Task: estimate the PBE result for C15 SrPt<sub>2</sub>.
Answer: cell volume per atom 20.4 Å³/atom

Task: estimate the r2SCAN result for trigonal MnAuSn<sub>2</sub> in P-3m1.
Answer: cell volume per atom 22.0 Å³/atom

Task: estimate the r²SCAN+U result for monoclinic NaNiF<sub>4</sub> in P2<sub>1</sub>/c.
Answer: cell volume per atom 11.9 Å³/atom

Q: What does PBE give for orthorhombic ScMg<sub>2</sub>Ni in Cmcm?
A: The cell volume per atom is 19.2 Å³/atom.

Q: What does r2SCAN give for trigonal Re<sub>3</sub>BC in P-3m1?
A: The cell volume per atom is 11.1 Å³/atom.

Task: estimate the r2SCAN result for tetragonal La<sub>2</sub>Ni<sub>2</sub>I in I4/mmm.
Answer: cell volume per atom 25.2 Å³/atom

Q: What does HSE06+D3 give for CsAgCl3 in I4/mmm?
A: The cell volume per atom is 27.7 Å³/atom.
Measurements on it find a volume of 28.23 Å³/atom (diffraction).

Q: What does r2SCAN give for tetragonal LiNdS<sub>2</sub> in P4/mmm?
A: The cell volume per atom is 22.5 Å³/atom.

Q: What does PBE give for orthorhombic CsTmCdTe<sub>3</sub> in Cmcm?
A: The cell volume per atom is 38.6 Å³/atom.
Experiment gives CsTmCdTe3 (Cmcm) a volume of 36.54 Å³/atom (293 K, diffraction).

Task: estimate the r²SCAN+rVV10 result for orthorhombic NaMn<sub>3</sub>O<sub>6</sub> in Cmcm.
Answer: cell volume per atom 12.0 Å³/atom

Q: What does PBE give for rhombohedral ZrCo<sub>2</sub>B in R-3m?
A: The cell volume per atom is 12.3 Å³/atom.

Q: What does r2SCAN give for orthorhombic HfNiBe in Cmcm?
A: The cell volume per atom is 12.9 Å³/atom.

Q: What does PBE give for monoclinic Lu<sub>4</sub>Nb<sub>2</sub>O<sub>11</sub> in P2?
A: The cell volume per atom is 13.0 Å³/atom.

Q: What does r2SCAN give for tetragonal KCoP in P4/nmm?
A: The cell volume per atom is 24.6 Å³/atom.

Q: What does PBE give for MgRu2Ga in Fm-3m?
A: The cell volume per atom is 14.4 Å³/atom.

Q: What does r²SCAN+rVV10 give for orthorhombic iron diantimonide in Pnnm?
A: The cell volume per atom is 20.6 Å³/atom.
Experiment gives it a volume of 20.32 Å³/atom (diffraction).

Task: estimate the r2SCAN result for tetragonal LaRhIrSnGe in P4/nmm.
Answer: cell volume per atom 20.1 Å³/atom

Q: What does r2SCAN give for tetragonal Tl<sub>2</sub>Cu<sub>2</sub>TiS<sub>4</sub> in P4<sub>2</sub>/mcm?
A: The cell volume per atom is 22.2 Å³/atom.

Task: estimate the r2SCAN result for orthorhombic LaPdAl<sub>4</sub> in Pmma.
Answer: cell volume per atom 19.4 Å³/atom

Task: estimate the r²SCAN+U result for monoclinic FeThI<sub>4</sub>Br<sub>2</sub> in C2/m.
Answer: cell volume per atom 47.7 Å³/atom

Q: What does r²SCAN+rVV10 give for rhombohedral ZrSnSe<sub>3</sub> in R-3?
A: The cell volume per atom is 27.4 Å³/atom.

Q: What does r²SCAN+rVV10 give for tetragonal Sr<sub>3</sub>Os<sub>2</sub>Tc<sub>2</sub>O<sub>12</sub> in P-4m2?
A: The cell volume per atom is 12.5 Å³/atom.

Task: estimate the r2SCAN result for hexagonal Be<sub>5</sub>NiN<sub>3</sub> in P-6m2.
Answer: cell volume per atom 7.5 Å³/atom

Q: What does r²SCAN+rVV10 give for montroseite vanadium oxyhydroxide?
A: The cell volume per atom is 8.6 Å³/atom.

Q: What does r²SCAN+U give for orthorhombic LiNiCrO<sub>4</sub> in Imma?
A: The cell volume per atom is 9.6 Å³/atom.

Task: estimate the r2SCAN result for FeV2O4 in I41/amd.
Answer: cell volume per atom 10.5 Å³/atom
Measurements on FeV2O4 (Fd-3m) find a volume of 10.79 Å³/atom (diffraction).

Task: estimate the PBE result for tetragonal Nb<sub>2</sub>Ir<sub>2</sub>GaGe in P-4m2.
Answer: cell volume per atom 18.3 Å³/atom

Task: estimate the r2SCAN result for hexagonal KMo<sub>3</sub>S<sub>3</sub> in P6<sub>3</sub>/m.
Answer: cell volume per atom 21.5 Å³/atom

Q: What does r²SCAN+rVV10 give for monoclinic LiMnGeF<sub>7</sub> in C2?
A: The cell volume per atom is 11.2 Å³/atom.

Task: estimate the r²SCAN+rVV10 result for 1T-ferrous chloride.
Answer: cell volume per atom 21.0 Å³/atom
Measurements on FeCl2 (R-3m) find a volume of 21.91 Å³/atom (diffraction).

Q: What does HSE06 give for cubic Cs<sub>2</sub>AgYBr<sub>6</sub> in Fm-3m?
A: The cell volume per atom is 36.5 Å³/atom.

Q: What does r2SCAN give for tetragonal K<sub>2</sub>SrP<sub>4</sub>O<sub>12</sub> in I-4?
A: The cell volume per atom is 14.8 Å³/atom.
Experimentally, K2SrP4O12 (I-4) has a volume of 14.74 Å³/atom (296 K, diffraction).